Simulation summary

Formula, Space group, System, Theory, Remark, Result, expt.
cubic HfO₂, "Fm3̄m, cubic", -, PET-MAD-S 1.6 (machine-learned potential), -, incompressibility 269 GPa, "HfO2 (PbCl2 type, Pnma): bulk modulus 340 GPa"
Si₃C₂Ge, "I4̄m2, tetragonal", "-4.5% biaxial strain in the (001) plane, other dimensions held", vdW-DF-cx, -, D(E) averaged from about 0.2 eV below to about 0.2 eV above EF 0.207 states/eV per atom, -
Cd₂AsI, "R3̄m, rhombohedral", -, DFT (PBE), -, average volume per atom 28 A^3/atom, -
ZrO₂, "Fm3̄m, cubic", on the lattice of CeO2, revPBE, -, calculated Eg 2.8 eV, unstrained ZrO2 (phase not stated): band gap 5.8 eV
Zn₂Sn₂P₃As, "C2, monoclinic", +1% biaxial strain in the (010) plane, DFT (PBEsol), -, electron effective mass 0.05 mₑ, -
Cd2Zn3Se2Te3, R3m, -, DFT (PBEsol), doubtful: the gap is so narrow that the bands may be inverted, reciprocal of the direction-averaged inverse hole effective mass 0.189 mₑ, -
Ag3Cu3Sn2, Amm2, -, DFT (PBE), -, average volume per atom 17 A^3/atom, -
ZrPtS₂Se₂, "Pm, monoclinic", -, r²SCAN+rVV10, -, reciprocal of the direction-averaged inverse hole effective mass 0.696 mₑ, -
InGaB₂N₄, "P4̄2m, tetragonal", -, DFT (PBE), -, electron effective mass 0.26 mₑ, -
WSeTe, "P3̄m1, trigonal", -, GW (G0W0@PBE), -, calculated smallest direct gap 1.635 eV, -
Pb₂HfTiO₆, "Amm2, orthorhombic", -, hybrid DFT (HSE06), -, calculated Eg 3.6 eV, -
Mg₂Zn₂SeTe₃, "Pmm2, orthorhombic", +5.4% shear strain between [001] and [010], DFT (PBE), -, E_strain 5.983 meV/atom; shear stress 1.177 GPa, -
CdSn₃O₄, "Pm3̄m, cubic", -, DFT (PBEsol), -, density ρ 7.257 g/cm³; average nearest-neighbor distance ⟨dNN⟩ 2.479 Å; lattice constant a 4.958 Å; average of the 6 shortest interatomic distances from the Sn site 2.479 Å, -
WMoS4, P-6m2, +1.5% uniaxial strain along [0001], DFT (LDA), -, E_strain 0.344 meV/atom; uniaxial stress (tension positive) 0.701 GPa, -
GaAl2B3N6, P3m1, +1.5% shear strain between [11-20] and [1-100], DFT (r2SCAN), -, frequency of the lowest Γ-point optical mode (negative values denote imaginary frequencies) 109.9 cm⁻¹; one-third of the trace of the high-frequency dielectric tensor 4.756; n∞ (orientational average) 2.181, -
Ni₉GaAl₂, "P4/mmm, tetragonal", +3% uniaxial strain along [100], DFT (PBE), doubtful, D(E) averaged from about 0.4 eV below to about 0.4 eV above EF 0.844 states/eV per atom; spin polarisation of the electronic states near the Fermi level -30.42 %, -
NbRuB, "P6̄2m, hexagonal", -, PET-OMat-S (machine-learned potential), -, average volume per atom 12 A^3/atom, -
HfSnO₂, "P321, trigonal", -, CHGNet 0.3.0 (machine-learned potential), doubtful: it relaxed to a cell whose proportions differ from the given one's by over 8%, average volume per atom 21 A^3/atom, -
beta-Fe₂PO₅, -, +1% biaxial strain in the (001) plane, DFT (PBEsol), -, D(E) averaged from about 0.4 eV below to about 0.4 eV above EF 0.313 states/eV per atom; highest spin magnetic moment among all atomic sites 3.706 μB; E_strain 1.964 meV/atom; average in-plane stress (tensile positive) 2.936 GPa, "unstrained Fe2PO5 (Pnma): ordered moment 4.22 μB (for Fe, the larger of two iron sites, at 12.1 K)"
SnGeSSe₃, "P3m1, trigonal", -, r²SCAN+D3(BJ), -, lattice constant a 3.669 Å; c lattice constant 12.22 Å; density ρ 5.364 g/cm³; average nearest-neighbor distance ⟨dNN⟩ 2.592 Å; shortest Se–neighbor distance in the first coordination shell 2.576 Å; longest Se–neighbour distance in the first coordination sphere 2.666 Å, -
WMoSe2S2, P3m1, -, DFT (PBE), doubtful: it includes the strain energy of another functional's geometry, formation energy from the elements -0.7 eV/atom, -
BiSbTe3, P2/m, "+3% uniaxial strain along [010], other dimensions held", PBE+D3(BJ), -, uniaxial stress (tension positive) 2.024 GPa, -
In₂Y₃Al₃N₈, "Pm, monoclinic", -, DFT (LDA), doubtful: it includes the strain energy of another functional's geometry, formation energy from the elements -1.2 eV/atom, -
cubic diamond (C), -, -, GW (G0W0@PBE), -, calculated Eg 5.5 eV, band gap 5.47 eV (diamond)